Calculations on Pb₃SnS₄ (C2/m, no. 12) (+1.5% (001) biaxial strain, out-of-plane dimension fixed) with r2SCAN yield a computed direct gap Eg,dir of 0.448 eV.

With HSE06, we obtain for BeHgCd₂S₄ (R3m, no. 160) a volume per atom of 22.7 Å3/atom.

Calculations on Ag₂Au₂Sn (Cm, no. 8) with HSE06 yield a volume per atom of 18.7 Å3/atom.

With LDA, we obtain for SnPbTi2O6 (I4mm) (remark: doubtful: it includes the strain energy of another functional's geometry) a formation energy from the elements of -2.67 eV per atom.

Calculations on TaNb2W2Ru (Cmmm) with PET-OMAD-S (machine-learned potential) yield a volume per atom of 16.2 Å3/atom.

With B3PW91, we obtain for NaGeN (P6₃mc, no. 186) a computed band-gap energy of 3.10 eV.

With PBEsol, we obtain for BaGeP₂Se₈ (C2/m, no. 12) a density of 5.051 g/cc, a ⟨dNN⟩ of 2.371 Å, an a of 10.50 Å, a unit-cell parameter b of 6.837 Å, a length of lattice vector c of 9.110 Å and a conventional-cell β of 114.7 °.

Calculations on ilmenite-type LiNbO₃ (R3̄, no. 148) (ε_biax = +1% in the (0001) plane) with r2SCAN+D3(BJ)-ATM yield a volume per atom of 11.2 Å3/atom. When unstrained LiNbO3 (R-3) is measured, the volume is 11.26 Å³/atom (diffraction).

With r2SCAN, we obtain for AlGa3O4 (P1) a maximum zone-centre vibrational frequency of the computational cell of 725.9 cm-1 and an E_mix (ref. GaO and AlO, both Imm2) of -26.92 meV/atom.

Calculations on FeC₂N₂S₂ (P1̄, no. 2) with rVV10 yield a volume per atom of 16.5 Å3/atom. In the lab, FeC2N2S2 (C2/m) shows a volume of 16.92 Å³/atom (10 K, diffraction).

Calculations on In₃AlP₃Sb (R3m, no. 160) with PET-OMAD-S (machine-learned potential) yield a lowest optical-branch frequency at the BZ center (negative for an imaginary mode) of 52.20 cm-1.

With HSE06, we obtain for Ba2HfZrO6 (Fm-3m) (-3% biaxial strain in the (001) plane) a lowest optical-branch frequency at the BZ center (negative for an imaginary mode) of -111.6 cm-1.